CoCuSi<sub>4</sub> (No. 166), (11-20) surface, 5.8 Å film by GGA-PBE -> specific surface energy 1.23 J m⁻²
Bi<sub>2</sub>InSbTe<sub>6</sub>, neutral antimony-on-bismuth antisite defect (Sb<sub>Bi</sub>) (site 1 of 2) in a sheet, 20-atom cell by GGA-PBEsol (remark: doubtful) -> CBM depth below vacuum 4.96 eV
Ta<sub>2</sub>NbN<sub>3</sub> (No. 26), neutral niobium-on-tantalum antisite defect (Nb<sub>Ta</sub>) (3-fold site), 24-atom cell by GGA-PBE -> density of states within about 0.4 eV of the Fermi energy 0.128 states/eV per atom
2H-WTe<sub>2</sub> (No. 194) by B3LYP -> calculated band gap E<sub>g</sub> 1.69 eV; vs expt.: WTe2 (6-layer polytype, Pmn21): band gap 0.03 eV (film, doped, 2 layers, 10 K, ARPES)
Sn2SeTe (R-3m), (11-20) surface, 8.7 Å film by revTPSS (remark: doubtful: it includes the strain energy of another functional's geometry) -> specific surface energy 0.26 J m⁻²
TaWTiN3 (P3), neutral W-on-Ta antisite, 36-atom cell by GGA-PBEsol -> mean radial displacement of the defect's first coordination shell (positive outward) -0.032 angstrom, largest host-atom relaxation distance 0.032 angstrom
Zn3PbSn2As5P (I212121) by GGA-PBEsol -> calculated band gap E<sub>g</sub> 0.00 eV
MoNiSi (No. 216), (110) surface, 9.9 Å film by AM05 (remark: doubtful: it includes the strain energy of another functional's geometry) -> specific surface energy 2.13 J m⁻²
Mg<sub>5</sub>Cd<sub>2</sub>Se<sub>7</sub> (No. 71) by PET-OMat-S (machine-learned potential) -> Hill-averaged shear modulus G<sub>H</sub> 36.76 GPa, Hill-averaged Young's modulus 91.75 GPa, highest Γ-point phonon frequency of the simulation cell 271.5 cm⁻¹, Poisson's ratio from the Hill-averaged bulk and shear moduli 0.248, isotropic aggregate V<sub>P</sub> 4.734 km/s, polycrystalline transverse sound velocity 2.740 km/s
cubic perovskite RbMnF<sub>3</sub> (No. 221) by TASK -> highest spin moment of any atom 4.578 μB
Hg<sub>2</sub>MgTe<sub>3</sub> (No. 156), neutral interstitial oxygen atom (O<sub>i</sub>), 24-atom cell by GGA-PBEsol -> largest host-atom relaxation distance 0.923 angstrom
NbWSi<sub>4</sub> (No. 12) by GGA-PBEsol -> length of lattice vector a 8.621 angstrom, lattice parameter b 3.230 angstrom, lattice constant c 6.469 angstrom, mass density 7.734 g/cm^3, mean nearest-neighbour distance 2.634 angstrom, angle β between the conventional lattice vectors a and c 111.9 °
B4 MgSe, (10-10) surface, 14.6 Å film by r²SCAN (remark: doubtful: it includes the strain energy of another functional's geometry) -> specific surface energy 0.51 J m⁻²
ilmenite-type ZnSnO<sub>3</sub>, (0001) surface, 14.0 Å film by rigid-ion Morse (force field) -> specific surface energy 0.87 J m⁻²
GeSb<sub>2</sub>Se<sub>2</sub>Te<sub>2</sub> (No. 166), (10-11) surface, 3.5 Å film by GGA-PBEsol -> specific surface energy 0.42 J m⁻²
BiSbSTe<sub>2</sub> (No. 160), 2D sheet, 2 layers by PBE+D3(BJ) -> calculated band gap E<sub>g</sub> 0.46 eV